Computed values

DFT (PBE) predicts that B1 tantalum carbide (+1.2% strain applied along the [001] axis) has a calculated energy gap of 0.00 eV.
GW (G₀W₀@PBE) gives Na3As-type sodium antimonide (-2% (0001) biaxial strain) a calculated energy gap of 0.99 eV. Measurements on Na3Sb (hexagonal, Na3As type, P63/mmc) find a band gap of 1.1 eV (n-type).
HSE06@PBE gives BeZnS2 (P3m1) (-1.5% biaxial strain in the (0001) plane) a calculated energy gap of 4.08 eV.
GFN1-xTB (tight binding) gives B2NP (P-4m2) (+4.5% strain applied along the [001] axis) a calculated energy gap of 2.31 eV.
GW (G₀W₀@PBE) predicts that AlBPSb (P3m1) has a calculated energy gap of 1.20 eV.
PBE0 gives In2AlAs3 (P3m1) a calculated energy gap of 1.54 eV.
DFT (PBE) predicts that ordered Ge0.5Si0.5C (R3m) has a calculated energy gap of 0.44 eV.
hybrid DFT (HSE06) predicts that GaBAs2 (P-4m2) (ε_biax = +2.4% in the (001) plane, all other strains zero) has a calculated energy gap of 1.33 eV.
HSE06@PBE predicts that silver hexachloroplatinate (Fm-3m) (cell parameters taken from K2PtCl6) has a calculated energy gap of 3.03 eV.
DFT (PBE) gives bcc potassium (+1% strain applied along the [110] axis) a calculated energy gap of 0.00 eV. When unstrained K (Im-3m) is measured, the band gap is 0 eV (a metal, no gap).
DFT (LDA) predicts that TiSi3C4 (P-4m2) (+2% biaxial strain in the (001) plane, other dimensions held) has a calculated energy gap of 1.04 eV.
DFT (PBEsol) gives rock-salt indium monotelluride (under 2 GPa) a calculated energy gap of 0.00 eV. Measurements on InTe (I4/mcm) at ambient pressure find a band gap of 0.22 eV (polycrystal, optical absorption).
DFT (PBEsol) predicts that gamma-TiCu (P4/nmm) (at 6 GPa) has a calculated energy gap of 0.00 eV.
DFT (PBEsol) predicts that niobium phosphide (I41md) (under 3 GPa) has a calculated energy gap of 0.00 eV. When NbP (I41md) at ambient pressure is measured, the band gap is 0 eV (a metal, no gap).
DFT (PBEsol) gives YCu2In (Fm-3m) (cell parameters taken from YAg2In) a calculated energy gap of 0.00 eV.
GLLB-SC predicts that alpha-lithium gallate (R-3m) has a calculated energy gap of 6.72 eV. In experiments on LiGaO2 (Pna21), the optical gap is 5.6 eV (at an unstated temperature, on a sample made by ion exchange).
DFT (r2SCAN) gives alpha-cesium chloride (under 1.5 GPa) a calculated energy gap of 5.83 eV. When CsCl (Pm-3m) at ambient pressure is measured, the band gap is 8.3 eV.
DFT (r2SCAN) predicts that magnesium metasilicate (R-3c) has a calculated energy gap of 4.61 eV. Experiment gives MgSiO3 (enstatite, Pbca) a band gap of 8.8 eV (300 K, normal-incidence specular reflectance).
HSE06@PBE predicts that wurtzite aluminum nitride (P63mc) has a calculated energy gap of 5.54 eV. Experimentally, AlN (P63mc) has a band gap of 6.2 eV (wurtzite, 298 K).
hybrid DFT (HSE06) gives Al2PSb (P3m1) (-4.5% biaxial strain in the (0001) plane, other dimensions held) a calculated energy gap of 0.62 eV.
DFT (PBEsol) predicts that ordered Hf0.75Ti0.25N (P-6m2) has a calculated energy gap of 0.00 eV.
DFT (r2SCAN) gives rock-salt cesium fluoride a calculated energy gap of 6.18 eV. Experiment gives it a band gap of 10.0 eV.
DFT (PBEsol) predicts that TaRuAgAl (I-4m2) has a calculated energy gap of 0.00 eV.
LDA (VWN) predicts that TiH2 (P42/mnm) has a calculated energy gap of 0.00 eV. In experiments on TiH2 (phase not stated), the band gap is 0 eV (a metal, no gap).